DFT results

Compound & Space group & System & Theory & Remark & Result & observed \\
\hline
Al4CON2 & Pmn21 & - & HSE06 & - & computed lowest direct bandgap 4.95 eV & - \\
Y3AlO & Pm-3m & - & Meep, on r2SCAN & - & extinction ratio of the wire grid at 365 nm 19.2 dB; wire-grid transmittance T at λ = 365 nm 63 % & - \\
rhombohedral La2MgAl3 & R-3m, #166 & - & r2SCAN & - & r2SCAN electron-phonon resistivity at room temperature in the lowest-resistivity direction, including any SOC correction 29.33 μΩ-cm & - \\
half-Heusler ScPtSb & - & - & r2SCAN+rVV10 & - & bulk modulus K 128 GPa & - \\
monoclinic Cu2In2SiS6 & C2, #5 & - & r2SCAN & - & elastic shear modulus 26 GPa; Young's modulus 68 GPa & - \\
Cu2BeSnS4 & I-42m & - & r2SCAN+rVV10 & - & E_f -0.62 eV/atom & - \\
orthorhombic LiGd4CuO8 & Cmmm, #65 & - & HSE06 & - & computed lowest direct bandgap 2.33 eV; computed Eg (with SOC) 1.92 eV & - \\
tetragonal lead squarate & I4/mcm, #140 & - & r2SCAN & - & r2SCAN-calculated ε_inf 4.44 & - \\
trigonal palladium metaarsenate & P-31m, #162 & (0001)-oriented surface & r2SCAN & - & ionization potential (IP) 5.94 eV & - \\
tetragonal AgCuHgSnTe4 & I-4, #82 & - & Boltzmann equation in r2SCAN+rVV10 & without scattering by electrons & ratio of maximum to minimum directional lattice thermal conductivity at room temperature from the Boltzmann transport equation with the r2SCAN functional 1.05; smallest principal value of the lattice thermal conductivity tensor at room temperature from the Boltzmann transport equation with r²SCAN 1.31 W/m·K; mean phonon thermal conductivity κph at room temperature calculated using r2SCAN with van der Waals corrections 1.36 W/m·K & - \\
hexagonal Fe3AlSi2 & P6/mmm, #191 & (21-30)-oriented surface & r2SCAN & - & E_vac − EF 4.12 eV & - \\
Ag3Al & Fm-3m & - & G0W0 from r2SCAN & - & G0W0 quasiparticle lifetime of electrons 2 eV above the Fermi level 21.9 fs; mean free path for inelastic scattering of 2 eV electrons at the G0W0 level 22.3 nm; mean free path for inelastic scattering of 5 eV electrons at the G0W0 level 4.23 nm; quasihole lifetime at 2 eV from one-shot GW 12.7 fs; G0W0 hole inelastic mean free path at 2 eV 14.5 nm & - \\
Tm2MgTiO6 & P21/c & - & r2SCAN+rVV10 & - & E_f -3.71 eV/atom & - \\
monoclinic Na3Mn4Te6 & C2/m, #12 & - & r2SCAN & - & site magnetic moment (max.) 4.22 Bohr magnetons; saturation magnetization 0.00 T; magnitude of the spin polarisation P at the Fermi energy 0.00 %; energy of the lowest non-ferromagnetic order relative to the ferromagnetic state -101 meV per magnetic atom & - \\
monoclinic CdAl4O7 & C2/c, #15 & - & HSE06 & - & net magnetization 0.00 Bohr magnetons per atom & - \\
hexagonal ZnTi4N3 & P63/mmc, #194 & (10-10)-oriented surface & r2SCAN & - & E_surf 1.78 J/m² & - \\
rhombohedral ordered Cd0.8Zn0.2O & R3m, #160 & - & Boltzmann equation in r2SCAN & - & off-diagonal fraction κOD/κL at room temperature (BTE, r2SCAN) 3.53 %; ratio of maximum to minimum directional lattice thermal conductivity at room temperature from the Boltzmann transport equation with the r2SCAN functional 1.73; smallest principal value of the lattice thermal conductivity tensor at room temperature from the Boltzmann transport equation with r²SCAN 4.41 W/m·K; average relative linewidth ⟨Γ/ω⟩ at room temperature from the r2SCAN phonon Boltzmann equation 2.33 %; κl,avg at room temperature (r²SCAN) 6.55 W/m·K & - \\
monoclinic Zr2V2C3 & C2/m, #12 & - & isotropic Eliashberg theory in r2SCAN & - & isotropic Eliashberg Tc 0.4 K & - \\
T2-molybdenum borosilicide & - & - & r2SCAN & - & bulk modulus K 285 GPa & bulk modulus 277 GPa (single crystal, isotropic average of single-crystal elastic constants) \\
monoclinic silver(I,III) oxide & - & - & HSE06 & - & E_f 0.10 eV/atom & formation enthalpy -24.3 kJ/mol for Ag2O2 (single crystal, 298 K) \\
tetragonal Mn2Co5SiB2 & P4/mbm, #127 & - & r2SCAN & - & average volume per atom 9.8 Å^3/atom & - \\
Zr5S7 & P-1 & - & r2SCAN & - & average volume per atom 20.0 Å^3/atom & - \\
rhombohedral Ca2MnIr3 & R-3m, #166 & - & r2SCAN & - & net magnetization 0.00 Bohr magnetons per atom & - \\
tetragonal PdCd & P4/mmm, #123 & - & r2SCAN & - & bulk modulus K 129 GPa & - \\
rhombohedral PdPtTe3 & R-3m, #166 & - & rev-vdW-DF2 & - & average volume per atom 24.0 Å^3/atom & - \\
Fe2Co3Al & P-3m1 & - & r2SCAN & - & mass density 7.66 g/cm3; ΔE vs. competing phases -1 meV/atom; energy of cohesion 4.86 eV/atom; electronic DOS g(EF) 0.15 per eV per atom & - \\
tetragonal In11S16 & P-4m2, #115 & - & r2SCAN+rVV10 & - & majority-minus-minority spin polarisation of the current 0.00 %; root mean square Fermi velocity 5.14 10⁵ m/s; ħω_p (minimum over directions) 1.78 eV; resistivity scaling figure of merit ρ0 × λ 64.8 10⁻¹⁶ Ω m²; ρ0λ along the optimal transport axis 60.3 10⁻¹⁶ Ω m²; worst-axis ρλ product 76.1 10⁻¹⁶ Ω m² & - \\
triclinic Cr7(PO4)6 & P-1, #2 & - & r2SCAN+U & - & computed lowest direct bandgap 0.69 eV & - \\
trigonal TiNbAlC & P-3m1, #164 & - & r2SCAN & - & bulk modulus K 166 GPa & TiNbAlC (alloy, P63/mmc): bulk modulus 183 GPa (synchrotron XRD in diamond anvil cell) \\
monoclinic Ge2Te3 & C2, #5 & - & r2SCAN & - & net magnetization 0.00 Bohr magnetons per atom & - \\
orthorhombic bismuth tantalate & Pnna, #52 & gap: HSE06, wavelength: 1550, height: 310 & MPB, on r2SCAN with the gap of HSE06 & - & min. pitch of two adjacent waveguides operating at 1550 nm 1972 nm & - \\
hexagonal La2Ir9B6 & P6/mmm, #191 & - & r2SCAN & - & net magnetization 0.00 Bohr magnetons per atom & - \\